Within r2SCAN meta-GGA, Fe2NiB [Pnma] is found to have a volume of 9.7 Å³/atom.
Within r2SCAN meta-GGA, Ga7Ge2 [P-31m] is found to have a volume of 18.3 Å³/atom.
As measured, Sc2W3O12 (Pbcn) has a volume of 17.89 Å³/atom (diffraction). Sc2W3O12 [Pbcn] was studied in HSE06 hybrid DFT, where its volume equals 18.6 Å³/atom.
Within r2SCAN+rVV10, LaIrIn₄ intermetallic [#63] is found to have a volume of 23.5 Å³/atom.
Al2Te3 [Cc] was studied in r2SCAN+rVV10, where its volume equals 32.0 Å³/atom.
TiGa₂ intermetallic [#141] was studied in r2SCAN meta-GGA, where its volume equals 15.4 Å³/atom.
Within r2SCAN+U, the calcium manganese titanium oxide Ca₄MnTiO₈ [#2] is found to have a volume of 11.9 Å³/atom.
BaPb intermetallic [#63] was studied in r2SCAN meta-GGA, where its volume equals 41.8 Å³/atom.
Within r2SCAN meta-GGA, Gd2ICl5 [Amm2] is found to have a volume of 28.6 Å³/atom.
Within r2SCAN+rVV10, the tantalum osmium telluride TaOsTe₄ [#31] is found to have a volume of 26.1 Å³/atom.
Experiment gives Y2In (P63/mmc) a volume of 28.26 Å³/atom (diffraction). Y₂In intermetallic [#194] was studied in r2SCAN+rVV10, where its volume equals 28.1 Å³/atom.
the barium magnesium phosphide BaMg₅P₄ [#164] was studied in r2SCAN meta-GGA, where its volume equals 22.2 Å³/atom.